- SnGe4Te5 (Cm), +2.4% equibiaxial strain in (001): r2SCAN atomic volume 29.7 Å³/atom
- Ba2SbF (P4/mmm): RPBE atomic volume 36.2 Å³/atom
- Ti2VS4Se2 (P3m1), -1% equibiaxial strain in (0001): PBE+D3(BJ) computed energy band gap 0.00 eV
- PbGeO4 (Pmn2_1): SCAN computed energy band gap 0.31 eV
- orthorhombic germanium(II) sulfide: GW (G0W0 from PBE) computed energy band gap 1.40 eV; vs experiment: band gap 1.6 eV
- In3GaO6 (R3), +2.4% biaxial strain in the (0001) plane: PBE strain along the (0001) plane normal -2.087 %
- alpha-cristobalite-like carbon dioxide: LDA orientationally averaged effective hole mass (harmonic average) 1.373 m0
- Nb5Te4 (I4/m): r2SCAN density 8.127 g/cm3, ⟨d_NN⟩ 2.806 Å, lattice parameter along the a axis 10.37 Å, c lattice constant 3.704 Å, avg. NN distance at the Te site (6 neighbors) 2.855 Å; vs experiment: a = 10.231, c = 3.719 Å (diffraction)
- ScNbB2 (Pmc2_1): MACE-MPA-0 (machine-learned potential) atomic volume 12.2 Å³/atom
- VTa (P-3m1): PBE+D3(BJ)-ATM+SOC atomic volume 15.9 Å³/atom
- ScInGa2O6 (R3): SevenNet-0 (machine-learned potential) bulk modulus B_0 179 GPa
- lead dichloride (PbCl2) (Fm-3m): PBEsol atomic volume 27.7 Å³/atom; vs experiment: PbCl2 (Pnma): volume 25.91 Å³/atom (diffraction)
- lead hafnium oxide (PbHfO3) (Pm-3m), at the lattice parameters of PbTiO3: RPBE average electron effective mass 0.26 m0
- Na3AsSe3 (P213), +1.2% biaxial strain in the (001) plane: PET-MAD-S 1.6 (machine-learned potential) energy difference ΔE with respect to the unstrained lattice 0.769 meV per atom, avg. in-plane stress (+ = tension) 0.386 GPa
- Br2Cl3F3 (Cm), +1.5% equibiaxial strain in (001): PBE+D3(BJ) orientationally averaged effective hole mass (harmonic average) 3.415 m0, energy difference ΔE with respect to the unstrained lattice 0.118 meV per atom, avg. in-plane stress (+ = tension) 0.202 GPa
- indium(II) sulfide (InS) (P6_3mc): PBE (remark: doubtful) DOS(E_F) 0.346 states/eV per atom